DFT results

ordered WS₁.₅Se₀.₅ [P1, No. 1], point defect Te(S) (site 2 of 3), 1 in 18; SCAN+rVV10 (remark: doubtful: it includes the strain energy of another functional's geometry); ΔE_sub 1.48 eV
ZnCuO₂ [P4/mmm, No. 123]; vdW-DF-C09; density of states N(E) averaged over approximately E_F ± 0.4 eV 0.359 states/eV per atom; energy of mixing ΔE_mix (reference states: ZnO and CuO, both in space group Fm3̄m) -11.70 meV per atom; ν_H 0.341; isotropic aggregate V_P 6.605 km s⁻¹; v_t (polycrystal) 3.241 km s⁻¹; θ_D from the mean sound velocity 513.4 K
In₃BiTe [P2₁/m, No. 11]; PET-MAD-S 1.6 (machine-learned potential) (remark: doubtful: it relaxed to a cell whose proportions differ from the given one's by over 8%); bulk modulus K 11 GPa
CaAu₂Ge₂ [I4/mmm, No. 139], point defect Hᵢ⁰, 25-atom cell, from the pure elements; vdW-DF (remark: doubtful: it includes the strain energy of another functional's geometry); formation enthalpy 0.88 eV
Hf6NiPd5Ga6 [P-6], close pair; r2SCAN; density of states N(E) averaged over approximately E_F ± 0.4 eV 0.368 states/eV per atom; energy change ΔE on forming the pair from isolated defects -0.059 eV
BeGeN₂(100) slab [Pna2₁, No. 33], 7.7 Å film; PBEsol; surface energy per unit area 2.10 J/m²
Bi₆SeS₅Te₃ [Cm, No. 8]; r2SCAN+D3(BJ); directional harmonic mean hole mass ⟨1/m_h*⟩⁻¹ 0.504 m₀; energy of mixing ΔE_mix (reference states: Bi₂Se₂Te and Bi₂S₂Te, both in space group R3m) -2.151 meV per atom
YFe4Si2 [P42/mnm], (100) surface, 3.5 Å film; r2SCAN (remark: doubtful); spin polarization ratio near the Fermi energy -35.05 %
LaIrAl(101̄0) slab [P6̄2m, No. 189], 12.2 Å film; r2SCAN; surface energy per unit area 1.14 J/m²
FeB-type ZrGe(001) slab, 13.4 Å film; LDA; E_vac − E_F 4.09 eV
MoPd₂(001) slab [Cmcm, No. 63], 11.1 Å film; r2SCAN; density of states N(E) averaged over approximately E_F ± 0.2 eV 0.774 states/eV per atom
Mg2NiO3 [P-3m1], (11-20) surface, 8.9 Å film; r2SCAN+rVV10; electron affinity (EA) 3.44 eV
AgAlTe2 [I-42d], Ti substituting for Al, 10% Ti; DD-r2SCANH; theoretical maximum gap around the Fermi energy 2.010 eV; theoretical occupied-unoccupied gap 2.010 eV; total magnetization of the cell 1 μB; largest on-site spin moment 0.952 μB [measured: undoped AgAlTe2 (I-42d): band gap 2.27 eV (300 K, room-temperature measurement quoted from Tell et al.)]
Hf₄ZrSe₈Te₂, freestanding sheet; PBEsol; electron affinity (EA) 5.01 eV
Tl₂HfSe₃(010) slab [P2₁/m, No. 11], 7.9 Å film; HSE06; VBM depth below vacuum 5.81 eV
ScZrNi2 [Fm-3m]; r2SCAN+rVV10; density of states N(E) averaged over approximately E_F ± 0.2 eV 0.804 states/eV per atom; average Fermi velocity 4.151 10⁵ m/s
ordered Sr₀.₂Ca₀.₈S(100) slab [C2/m, No. 12], 11.6 Å film; mTASK; VBM depth below vacuum 4.35 eV
YZr2Ga, (110) film, about 8 Å thick (on the ordered crystal's own axes), with Ta for the outermost Zr; PBEsol; density of states N(E) averaged over approximately E_F ± 0.2 eV 1.351 states/eV per atom
Cs5CuSb2 [R-3m]; HSE06; a 6.501 Å; c lattice constant 29.83 Å
hcp Al(101̄1) slab, 10.9 Å film; PBEsol; density of states N(E) averaged over approximately E_F ± 0.2 eV 0.481 states/eV per atom
AlNbO4 [P21212], (010) surface, 7.4 Å film; SevenNet-l3i5 (machine-learned potential); surface energy per unit area 1.07 J/m²
CrIr₂Rh(010) slab [Ama2, No. 40], 9.3 Å film; MS-B86bl; density of states N(E) averaged over approximately E_F ± 0.2 eV 1.144 states/eV per atom; spin polarization ratio near the Fermi energy 30.48 %; largest on-site spin moment 2.696 μB
SrCa₂Al, thin film exposing the (110) face, about 8 Å thick (on the ordered crystal's own axes), with Y for the outermost Ca; PBEsol; E_vac − E_F 3.17 eV
Ti₂Au(001) slab [I4/mmm, No. 139], 16.7 Å film; vdW-DF-cx; surface energy per unit area 3.02 J/m²
Ag₂ZnGeTe₄ [I4̄2m, No. 121], point defect Bi(Te), 1 in 16; r2SCAN+D3(BJ)-ATM; density of states N(E) averaged over approximately E_F ± 0.4 eV 0.209 states/eV per atom
Y₂PTe [R3̄m, No. 166], point defect As(P), 14.3% As; r2SCAN; a 4.136 Å; c lattice constant 21.14 Å; average distance from the impurity site to the 6 nearest atoms 2.869 Å; relative change in volume per atom 0.567 %
Ca₂MgAu₄Ga₃ [P4̄m2, No. 115], point defect Vac(Au)⁰ (site 3 of 3), 30-atom cell, from the pure elements; PBEsol; formation enthalpy 1.54 eV
ordered In₀.₈Al₀.₂As(100) slab [I4̄, No. 82], 9.5 Å film; PBEsol; surface energy per unit area 0.79 J/m²
orthorhombic Ba2SiO4 [Pnma], Ga substituting for Si, 1 in 4; MS-PBEl (remark: doubtful: it includes the strain energy of another functional's geometry); ΔE_sub 5.95 eV
FeCoAl2 [Fm-3m], (110) surface, 10.0 Å film; r2SCAN (remark: doubtful); E_vac − E_F 4.67 eV
Y₃SnTe₂ [C2/c, No. 15], point defect P(Te) (site 2 of 2), 1 in 12; r2SCAN; density of states N(E) averaged over approximately E_F ± 0.4 eV 0.288 states/eV per atom
MoP₂ [Cmc2₁, No. 36], point defect Cr(Mo), 1 in 12; SevenNet-l3i5 (machine-learned potential); ΔE_sub 0.81 eV